DFT results

compound	space group	experiment	method	result
Hf₅Sn₂Te₂Se₁₀	Pm, #6	-	HSE06 hybrid DFT	theoretical band gap 1.0 eV
ZrMoP	P-62m	-	DFT (PBE)	theoretical band gap 0.0 eV
Y₂BeB₃	P6/mmm, #191	-	r2SCAN meta-GGA	theoretical band gap 0.0 eV
titanium monotelluride	P4/nmm, #129	TiTe (P63/mmc): volume = 20.34 Å³/atom (diffraction)	r2SCAN meta-GGA	volume 24 Å³ per atom
Ag2MgO4	I41/a	-	HSE06 hybrid DFT	theoretical least direct gap 2.38 eV
PbNiO3	R3c	-	r2SCAN+U+rVV10	largest altermagnetic splitting 0.21 eV; mean altermagnetic splitting 0.036 eV; lead of the best altermagnetic order over the best other 13.6 meV per magnetic atom
MgBeSiC₂	P2/m, #10	-	HSEsol	volume 9 Å³ per atom
Ba₃In₂O₄Te₂	Amm2, #38	-	r2SCAN+rVV10	net moment 0.0 μB per atom